Computed values

GGA-PBEsol predicts that Mg4Zn3O7 in #160 has a me* of 0.32 m₀.
revTPSS gives CoPdBiAs in #25 a density of states within about 0.2 eV of the Fermi energy of 0.739 states/eV per atom.
GGA-PBE gives Cd5HgS3Se3 in #8 (ε_biax = +1% in the (001) plane) a volume per atom of 28.7 A^3/atom.
MACE-MPA-0 (machine-learned potential) gives ZnCdSn2O4 in Amm2 a wavenumber of the lowest-lying optical phonon at the Brillouin zone centre (negative if imaginary) of -62.14 cm⁻¹.
GGA-PBEsol predicts that an ultrathin sheet of PbBi2Te4 has an ionization potential of 5.40 eV.
GGA-PBE predicts that an ultrathin sheet of ordered WS1.5Se0.5 (strained +1% along both in-plane axes) (remark: doubtful) has an EA of 4.18 eV.
GGA-PBE predicts that ordered Na0.75Li0.25S in #164 (ε_biax = -2.4% in the (0001) plane) has a me* of 0.50 m₀.
GGA-PBE predicts that Al4MgZnO8 in F-43m has an a-axis length of 8.172 Å, a density ρ of 3.963 g cm⁻³, a mean distance to the closest neighbouring atom of 1.939 Å, a shortest Al–X distance (X in the first shell) of 1.932 Å and a longest Al bond length in the first coordination shell of 1.939 Å.
GGA-PBEsol gives Ru2CuNi in Pmmm a density of states within about 0.2 eV of the Fermi energy of 1.116 states/eV per atom and a mean Fermi velocity ⟨vF⟩ of 3.399 10⁵ m/s.
PET-OMAD-S (machine-learned potential) predicts that ZrHfSi2 in Pmmm (remark: without LO-TO splitting) has a highest phonon wavenumber at q = 0 (without LO–TO splitting) of 348 cm⁻¹.
When BN (hexagonal (h-BN), P63/mmc) is measured, the smallest direct gap is 6.4 eV (film, 300 K, photocurrent spectroscopy). MS2 gives rock-salt boron nitride a calculated minimum direct band gap of 6.320 eV.
LDA (VWN) gives HfVGe2 in R-3m a total magnetic moment per atom of 0.00 μB per atom.
MACE-MPA-0 (machine-learned potential) predicts that ZnCo2Se4 in #227 has a volume per atom of 19.1 A^3/atom.
MACE-MPA-0 (machine-learned potential) gives CuAu-ordered Ga0.5Al0.5As in #115 a volume per atom of 23.6 A^3/atom.
rSCAN gives Ba2MnMoO6 in Fm-3m a total magnetic moment per atom of 0.40 μB per atom.
HSE06 hybrid DFT predicts that ordered Ti0.5Hf0.5O2 in #65 has a calculated minimum direct band gap of 3.697 eV.
GGA-PBEsol gives NaBiS2 (sodium bismuth disulfide) in #166 (ε_biax = +0.75% in the (0001) plane) a (0001) out-of-plane strain of -0.653 %.
Experiment gives RbI (Fm-3m) a volume of 49.21 Å³/atom (diffraction). DFT-LDA predicts that rock-salt rubidium iodide in #225 has a volume per atom of 44.8 A^3/atom.
r²SCAN+rVV10 predicts that ScNbVMo in #6 (uniaxially strained by +2.25% along [100]) has a density of states within about 0.2 eV of the Fermi energy of 1.184 states/eV per atom and a mean Fermi velocity ⟨vF⟩ of 2.932 10⁵ m/s.
GGA-PBEsol gives Pb2CGe in #160 a density ρ of 8.387 g cm⁻³, a mean distance to the closest neighbouring atom of 2.411 Å, an a-axis length of 4.046 Å, a c of 20.91 Å and a first-shell ⟨d⟩ at the Pb site of 2.388 Å.
DFT-LDA predicts that W2Ni3Co3 in #38 has a density of states within about 0.2 eV of the Fermi energy of 0.759 states/eV per atom.
DFT-LDA predicts that Pb3Si2C3 in #156 has a volume per atom of 16.7 A^3/atom.
GGA-PBE gives MnCo2Pt in Pmm2 a density of states within about 0.2 eV of the Fermi energy of 1.361 states/eV per atom, a mean Fermi velocity ⟨vF⟩ of 2.001 10⁵ m/s, a spin polarization near the Fermi level of -15.33 % and a maximum atom-resolved spin moment of 3.132 μ_B.
PBE0@PBE predicts that LiNbO2 in P63/mmc has a calculated bandgap of 3.10 eV.